Simulation summary

* LaRhTe (F$\bar{4}$3m, #216), same cell size and shape as ScRhTe: HSEsol+SOC calculated band gap 1.2 eV
* BaRh$_{2}$GaAs (I4mm, #107): LDA calculated band gap 0.0 eV
* Ba$_{2}$ZrGeO$_{6}$ (P4/mmm, #123), same cell size and shape as Ba$_{2}$ZrSnO$_{6}$: evGW@r²SCAN calculated band gap 3.1 eV
* ZrCu$_{2}$Sn (Fm$\bar{3}$m, #225): HSE12 calculated band gap 0.0 eV
* Ba4BiSb3O10 (P1): LDA calculated band gap 1.8 eV
* ordered MoGe$_{0.5}$Sn$_{0.5}$ (R$\bar{3}$m, #166): HSE calculated band gap 0.0 eV
* Zr$_{3}$SeS$_{2}$ (R32, #155): HSE calculated band gap 0.0 eV
* MgAg$_{2}$SnS$_{4}$ (P$\bar{4}$2m, #111), -1% equibiaxial strain in (001): DSH calculated band gap 2.3 eV
* Sb$_{2}$Te$_{2}$Se (Immm, #71): GGA-PBEsol calculated band gap 0.0 eV; vs expt.: Sb2Te2Se (alloy, R-3m): band gap 0.24 eV (300 K, infrared transmission)
* CO2 (C2), -3% biaxial strain in the (001) plane, other dimensions held: HSE calculated band gap 10.2 eV
* CuAu-ordered GaAlAs2 (P-4m2), -2.25% biaxial strain in the (100) plane: HSE calculated band gap 1.7 eV
* chalcopyrite cadmium tin arsenide (I$\bar{4}$2d, #122), -0.5% equibiaxial strain in (100): HISS calculated band gap 0.7 eV; vs expt.: unstrained CdSnAs2 (I-42d): band gap 0.26 eV